Simulation summary

CdMnSe$_2$ (Cm, monoclinic) (biaxially strained by -1.6% in the (010) plane) was studied in DFT (PBEsol), where its CBM effective mass equals 0.17 mₑ.

NbWMo (P3m1, trigonal) (pressure: 6 GPa) was studied in DFT (PBE), where its theoretical bandgap energy equals 0.00 eV.

Within r2SCAN meta-GGA, Na$_2$NiV$_2$O$_7$ (P1, triclinic) is found to have a net magnetization of 0.17 μB/atom.

Within r2SCAN meta-GGA, ordered Cd$_{0.5}$Zn$_{0.5}$Se$_{0.5}$Te$_{0.5}$ (R3m, rhombohedral) is found to have a theoretical minimum vertical band gap of 1.198 eV.

Mo₃ReS₈ (P-6m2) (at 1.5 gigapascals) was studied in PBE+D3(BJ), where its mean atomic volume equals 16.7 Å³ per atom.

Within DFT (PBE), FeB-type hafnium monosilicide is found to have a cell parameter a of 6.898 Å, a lattice constant b of 3.792 Å, a lattice parameter c of 5.245 Å, a calculated density of 10.00 g/cc, an average distance from each atom to its closest neighbor of 2.590 Å and a minimum distance from Hf to any other atom of 2.709 Å. Experiment gives HfSi (Pnma) a = 6.889, b = 3.772, c = 5.223 Å (diffraction, on the paper's own axes) and a density of 10.28 g/cm³ (X-ray).

ordered Sn$_{0.6}$Ge$_{0.4}$ (P4/mbm, tetragonal) (+1% uniaxial deformation along [110], cell otherwise fixed) was studied in revTPSS, where its density of states within about 0.2 eV of the Fermi energy equals 0.483 states/eV per atom.

Within PET-OMat-S (machine-learned potential), YHfC$_4$ (Pmmm, orthorhombic) (biaxially strained by +1% in the (001) plane, cell otherwise fixed) is found to have a total energy per atom referenced to zero strain of 3.711 meV atom⁻¹ and an average in-plane stress (tensile positive) of 5.577 GPa.

ordered Sn$_{0.25}$Ge$_{0.25}$Si$_{0.5}$O$_2$ (Cmmm, orthorhombic) (biaxially strained by -1.6% in the (001) plane) was studied in rigid-ion Morse (force field), where its total energy per atom referenced to zero strain equals 7.911 meV atom⁻¹ and its average in-plane stress (tensile positive) equals -8.596 GPa.

InGaSe2 (R3m) was studied in DFT-LDA, where its mean atomic volume equals 25.8 Å³ per atom.

Within DFT (PBE), wurtzite ZnS (P63mc) (-0.8% biaxial strain in the (0001) plane) is found to have a mean atomic volume of 19.9 Å³ per atom. In experiments on unstrained ZnS (P63mc), the volume is 19.81 Å³/atom (diffraction).

Within DFT-LDA, AlInO$_3$ (R3c, rhombohedral) is found to have a CBM effective mass of 0.30 mₑ.